Calculated properties

Sr$_{3}$V$_{2}$O$_{6}$ (space group I4/mmm, tetragonal)
functional: DFT-HSE06
magnetic moment: 0.36 μB/atom

Hf2V2CN3 (space group Pmm2)
functional: LAK
magnetic moment: 0.46 μB/atom

CrAu$_{3}$ (space group Pm$\bar{3}$m, cubic)
functional: AM05
magnetic moment: 1.12 μB/atom

Co$_{4}$AlIn$_{2}$Ge (space group Pmmm, orthorhombic), +1.5% biaxial strain in the (001) plane
functional: r2SCAN+rVV10
magnetic moment: 0.35 μB/atom

CoNi3 (space group P4/mmm)
functional: DFT-r2SCAN
magnetic moment: 0.99 μB/atom
observed: CoNi3 (Fm-3m): saturation moment per atom 0.9 μB (extrapolated to 0 K and infinite field, magnetic induction)

EuMnSbF (space group Pmmn, orthorhombic)
functional: SOGGA11-X
magnetic moment: 0.00 μB/atom

SrLaCo$_{2}$N$_{2}$ (space group P$\bar{4}$m2, tetragonal), on the lattice of SrLaRh2N2
functional: DFT-HSE06
magnetic moment: 0.51 μB/atom

CrZrAs$_{2}$ (space group P$\bar{3}$m1, trigonal)
functional: DFT-r2SCAN
magnetic moment: 0.00 μB/atom

CoPd$_{2}$Ni (space group P4/mmm, tetragonal)
functional: DFT-r2SCAN
remark: doubtful: it relaxed to a cell whose proportions differ from the given one's by over 8%
magnetic moment: 0.90 μB/atom

ZnCoP$_{2}$O$_{7}$ (space group P1, triclinic)
functional: DFT-PBEsol
magnetic moment: 0.27 μB/atom

Ti$_{3}$Pd$_{2}$Zn (space group P4mm, tetragonal)
functional: PBEsol+SOC
magnetic moment: 0.11 μB/atom

FePdP (space group P4/nmm, tetragonal)
functional: DFT-PBEsol
magnetic moment: 0.00 μB/atom

GdAuZn2Ga (space group I-4m2)
functional: DFT-HSE06
magnetic moment: 1.46 μB/atom

CaRuPb2O6 (space group R-3)
functional: OFR2
magnetic moment: 0.18 μB/atom

Mn$_{2}$Ru$_{4}$Al$_{3}$In$_{3}$ (space group I4/mmm, tetragonal)
functional: r2SCAN+rVV10
magnetic moment: 0.62 μB/atom

Mo$_{2}$SSe$_{2}$Te (space group P3m1, trigonal), on the lattice of Sn2SSe2Te
functional: r2SCAN+rVV10
magnetic moment: 0.67 μB/atom

TiNi6Cd (space group P4/mmm)
functional: N12
magnetic moment: 0.08 μB/atom

CdAg₂Ce (space group Fm-3m), on the lattice of CeAg2In
functional: PBEsol+SOC
magnetic moment: 0.16 μB/atom

inverse Heusler Mn$_{2}$NiSn
functional: LDA (VWN)
remark: not the ground state
magnetic moment: 1.65 μB/atom
observed: Mn2NiSn (alloy, Fm-3m): saturation moment per atom 0.7 μB (3 K, SQUID M(H) extrapolated from 7 T to zero field)

Ta$_{2}$FeCoPt$_{4}$ (space group Cmmm, orthorhombic), on the lattice of Ta2FeCoNi4
functional: DFT-PBEsol
magnetic moment: 0.30 μB/atom

MnCoAl (space group P4/nmm)
functional: DFT-PBEsol
magnetic moment: 0.51 μB/atom

SrRuTeO$_{6}$ (space group P312, trigonal)
functional: TPSSh
magnetic moment: 0.22 μB/atom

MnO (space group Cmc21), -3% biaxial strain in the (001) plane
functional: DFT-PBEsol
remark: doubtful: it relaxed to a cell whose proportions differ from the given one's by over 8%
magnetic moment: 0.00 μB/atom

CoNiCu$_{4}$ (space group P2/m, monoclinic)
functional: DFT-PBEsol
magnetic moment: 0.30 μB/atom

NiSiO3 (space group R-3)
functional: TASK
magnetic moment: 0.40 μB/atom

L12 FePt$_{3}$ (space group Pm$\bar{3}$m, cubic), +1.5% uniaxial strain along [110]
functional: AM05
remark: not the ground state
magnetic moment: 1.08 μB/atom
observed: unstrained FePt3 (disordered fcc, Fm-3m): saturation moment per atom 1 μB (disordered by cold working, low temperature)

MgFe2O3 (space group Immm)
functional: PBEsol+SOC
magnetic moment: 1.33 μB/atom

KMoCl$_{6}$ (space group R$\bar{3}$, rhombohedral)
functional: vdW-DF
magnetic moment: 0.12 μB/atom

TaCo$_{2}$Ni (space group P4/mmm, tetragonal)
functional: DFT-r2SCAN
magnetic moment: 0.22 μB/atom

Ti$_{4}$CN$_{3}$ (space group Amm2, orthorhombic)
functional: DFT-r2SCAN
magnetic moment: 0.21 μB/atom

Fe$_{6}$ZnGe (space group P4/mmm, tetragonal), +1.6% biaxial strain in the (001) plane, other dimensions held
functional: PBEsol+SOC
magnetic moment: 1.76 μB/atom

CoCu$_{5}$ (space group P4/mmm, tetragonal)
functional: DFT-PBEsol
magnetic moment: 0.28 μB/atom